Simulation summary

HSE06 run on LiAgGa2O4 [Pc] finished: computed lowest direct bandgap = 2.87 eV, computed band-gap energy (incl. SOC) = 2.56 eV, ρ_calc = 5.32 g cm⁻³, energy above the convex hull of competing phases = 48 meV atom⁻¹
HSE06 run on magnesium fluoride MgF2 [Pnma, no. 62] finished: computed lowest direct bandgap = 9.27 eV [expt.: MgF2 (P42/mnm): band gap 12.4 eV (reflectance)]
HSE06 run on barium lanthanum oxide BaLa2O4 [Fd-3m, no. 227] finished: computed lowest direct bandgap = 4.83 eV, computed band-gap energy (incl. SOC) = 4.80 eV
HSE06 run on OsSbP [P2_1/c, no. 14] finished: computed lowest direct bandgap = 1.35 eV, computed band-gap energy (incl. SOC) = 1.05 eV, ρ_calc = 10.74 g cm⁻³, energy above the convex hull of competing phases = 80 meV atom⁻¹
HSE06 run on silver tin fluoride AgSnF6 [P-1, no. 2] finished: computed lowest direct bandgap = 2.97 eV
HSE06 run on BaVO2(SeO3)F [Pbca] finished: computed lowest direct bandgap = 4.57 eV
HSE06 run on MgHgCd2Se4 [I-42m] finished: computed lowest direct bandgap = 1.61 eV, computed band-gap energy (incl. SOC) = 1.48 eV
HSE06 run on strontium zinc oxide SrZnO2 [Pnma, no. 62] finished: computed lowest direct bandgap = 3.85 eV [expt.: SrZnO2 (Pnma): band gap 3.95 eV (nanostructure, optical absorption edge)]
r²SCAN run on Mn3V3O8 [P2/c] finished: computed lowest direct bandgap = 0.63 eV
HSE06 run on Ca3Cd2As2Se2 [Pnnm] finished: computed lowest direct bandgap = 1.53 eV
HSE06 run on MgSi2B12 [Pnma, no. 62] finished: computed lowest direct bandgap = 2.73 eV
r²SCAN run on calcium cobalt vanadium nitride Ca6CoVN6 [R3, no. 146] finished: computed lowest direct bandgap = 0.68 eV